Computed values

Q: What does GW (G0W0@r2SCAN) give for Ba₂NH (P-3m1, No. 164)?
A: The computed VBM–CBM gap is 2.31 eV.

Q: What does HSE06 give for In3Al2AsSb4 (R3m) (-0.5% biaxial strain in the (0001) plane)?
A: The computed VBM–CBM gap is 0.32 eV.

Q: What does OFR2 give for YGa4N5 (I4/m)?
A: The computed VBM–CBM gap is 1.25 eV.

Q: What does r2SCAN+SOC give for TaP (I41md) (+1.6% biaxial strain in the (001) plane)?
A: The computed VBM–CBM gap is 0.00 eV.
Measurements on unstrained TaP (I41md) find a band gap of 0 eV (metallic, no gap).

Q: What does HSE06 give for LiInAs (P-3m1, No. 164)?
A: The computed VBM–CBM gap is 0.49 eV.

Task: estimate the DD-RSH-CAM+SOC result for GaClBr₂ (P1, No. 1).
Answer: computed VBM–CBM gap 5.04 eV

Task: estimate the HSE06+D3(BJ) result for ordered SnS₀.₅Se₁.₅ (Pmn2₁, No. 31).
Answer: computed VBM–CBM gap 1.26 eV

Task: estimate the r2SCAN+D3(BJ) result for CaGaH₅ (P2₁, No. 4) ((001) biaxial strain, ε = +3%).
Answer: computed VBM–CBM gap 2.94 eV

Task: estimate the HSE06 result for AgScSnO4 (I-4).
Answer: computed VBM–CBM gap 3.06 eV

Q: What does r2SCAN+SOC give for B₅N₃PAs (Imm2, No. 44) (sheared by +2.25% between the [001] and [100] axes)?
A: The computed VBM–CBM gap is 0.70 eV.

Task: estimate the r²SCAN result for TaNb₆Zn (Pm-3, No. 200).
Answer: computed VBM–CBM gap 0.00 eV

Q: What does HSEsol give for Sn5C4Si3 (P3m1)?
A: The computed VBM–CBM gap is 0.00 eV.

Q: What does HLE17 give for ordered In₀.₄Al₀.₆P₀.₄As₀.₆ (R3m, No. 160)?
A: The computed VBM–CBM gap is 1.18 eV.

Q: What does HSE12 give for AcSCl (F-43m, No. 216) (+1% equibiaxial strain in (111), other strain components zero)?
A: The computed VBM–CBM gap is 5.07 eV.

Q: What does HSE06 give for Ba6Te2S3Se (C2)?
A: The computed VBM–CBM gap is 2.53 eV.

Q: What does r²SCAN give for MgCd3S2Se2 (R3m)?
A: The computed VBM–CBM gap is 1.37 eV.

Q: What does HSE06 give for Ti₄GaSnN₂ (P-6m2, No. 187)?
A: The computed VBM–CBM gap is 0.00 eV.

Task: estimate the r²SCAN result for Mo₃Ru₂Cu (P4/mmm, No. 123).
Answer: computed VBM–CBM gap 0.00 eV

Task: estimate the PBEsol result for HgMg3Te4 (Amm2).
Answer: computed VBM–CBM gap 0.92 eV

Task: estimate the r2SCAN+D3(BJ)-ATM result for LaLi₂InO₄ (P-3m1, No. 164).
Answer: computed VBM–CBM gap 2.18 eV

Q: What does HSE06 give for alpha-PbBiVO₅ (at p = 5 GPa)?
A: The computed VBM–CBM gap is 3.65 eV.

Q: What does M06-SX give for chalcopyrite ZnSnN2 (I-42d) (-1% biaxial strain in the (001) plane)?
A: The computed VBM–CBM gap is 1.60 eV.

Task: estimate the HSE06+D3(BJ) result for ZrPtS₃Te (P3m1, No. 156) ((0001) biaxial strain, ε = +1%).
Answer: computed VBM–CBM gap 0.30 eV

Task: estimate the HSE06 result for ordered In₁.₅Al₀.₅Se₃ (R3, No. 146) ((0001) biaxial strain, ε = -0.75%).
Answer: computed VBM–CBM gap 0.51 eV